First-principles data

- Mn2NbSn (space group Fm-3m), (100) surface: r2SCAN+rVV10 surface energy 1.75 J/m²
- FeNi2Ge2As (space group Pnma): DFT-PBEsol net moment 0.00 μB per atom
- NiAs-type TiAs (space group P63/mmc): DFT-r2SCAN volume 17.6 Å³ per atom
- ordered BaMg1.5Zn0.5P2 (space group P-3m1): LAK calculated least direct gap 1.56 eV, calculated band gap with spin-orbit coupling 1.54 eV
- W-Mo-Mn compound WMoMn2 (space group Fm-3m): PBEsol+DMFT at 600 K with a fixed double counting, paramagnetic paramagnet's gap by DMFT 0.0 eV, mass enhancement by DMFT 2.24, electronic heat capacity coefficient γ by DMFT, per formula unit 52.8 mJ/(mol K²), largest instantaneous local moment along one axis by DMFT 2.19 μB, paramagnet's largest lasting local moment along one axis by DMFT 1.12 μB
- Sc-Mn-Ru compound Sc2Mn3Ru (space group P63/mmc): DFT-PBEsol density 7.01 g/cm³, energy above competing phases 13 meV/atom, states at Fermi level 1.05 per eV per atom
- Y2Fe3CoSi4 (yttrium iron cobalt silicide) (space group P-4m2): DFT-r2SCAN shear modulus 82 GPa, Young's modulus 201 GPa
- La-Th-Pu-Am compound La5Th8PuAm (space group P3m1): DFT-r2SCAN energy of formation 0.01 eV per atom
- InTa3N6 (indium tantalum nitride) (space group Pbcm): DFT-r2SCAN energy of formation -0.75 eV per atom
- Sn2GeAs4 (space group C2/m): r2SCAN+rVV10 density 5.24 g/cm³, energy above competing phases 52 meV/atom, cohesive energy 3.35 eV/atom
- ordered Sr0.5Ca0.5NdCo2 (space group P3m1): DFT-r2SCAN bulk modulus 40 GPa
- CoPtGa2O6 (cobalt platinum gallium oxide) (space group Ibca): r2SCAN+U density 7.79 g/cm³, energy above competing phases 26 meV/atom
- Sc2B (scandium boride) (space group P-3m1): DFT-r2SCAN energy of formation -0.41 eV per atom
- SrMg2Ge (strontium magnesium germanide) (space group Cmcm): DFT-r2SCAN energy of formation -0.42 eV per atom
- Cu2ZnNiO5 (copper zinc nickel oxide) (space group Cmmm): r2SCAN+U net moment 0.00 μB per atom
- Co-Pd compound Co5Pd3 (space group P4/mmm): DFT-r2SCAN energy of formation 0.05 eV per atom
- Na2MgSc2Te5 (sodium magnesium scandium telluride) (space group P3m1): DFT-HSE06 calculated least direct gap 1.88 eV, calculated band gap with spin-orbit coupling 0.84 eV
- Co-Ni-Cu compound CoNi4Cu (space group Pmmm), (031)-oriented surface: DFT-r2SCAN surface energy 2.04 J/m²
- Na3SbTeSe3(02-21) (space group R3m): r2SCAN+rVV10 surface energy 0.33 J/m²
- Sr2HfS4 (strontium hafnium sulfide) (space group I-42d): r2SCAN+rVV10 energy of formation -2.02 eV per atom
- Zr6Ta2NbC2N7 (space group R3m): DFT-r2SCAN shear modulus 169 GPa, Young's modulus 424 GPa
- B5AsN4 (space group P1): r2SCAN+rVV10 energy of formation -0.90 eV per atom
- KAsTeO6 (space group P312): r2SCAN+rVV10 bulk modulus 70 GPa
- Zr2AlSb2 (zirconium aluminum antimonide) (space group Imm2): r2SCAN+rVV10 calculated band gap 0.00 eV
- WSe3 (space group P2): r2SCAN+rVV10 volume 26.4 Å³ per atom
- NaRuSiO5 (space group C2/c): DFT-r2SCAN volume 11.3 Å³ per atom
- Sb2Se2S (space group R-3m): DFT-HSE06 calculated least direct gap 0.31 eV [experiment: Sb2Se2S (alloy, Pnma): band gap = 1.25 eV (nanostructure, optical absorption)]
- MoMnP (space group Pnma): DFT-r2SCAN density 7.92 g/cm³, energy above competing phases 9 meV/atom, cohesive energy 4.59 eV/atom, states at Fermi level 0.45 per eV per atom
- Cu4MgO3 (copper magnesium oxide) (space group Pmm2): DFT-r2SCAN (remark: the magnetic order is undecided) largest atomic moment 0.60 μB, magnetisation 0.01 T, size of the spin polarisation at Fermi level 1 %, lead of parallel spins over the best other order -29 meV per magnetic atom
- BaNi3Se4 (space group C2/m): DFT-r2SCAN volume 24.2 Å³ per atom
- BaMg2Fe2Cu2P4 (space group I4mm): DFT-r2SCAN net moment 0.00 μB per atom
- BiPuO4 (bismuth plutonium oxide) (space group R-3m): DFT-HSE06 net moment 0.50 μB per atom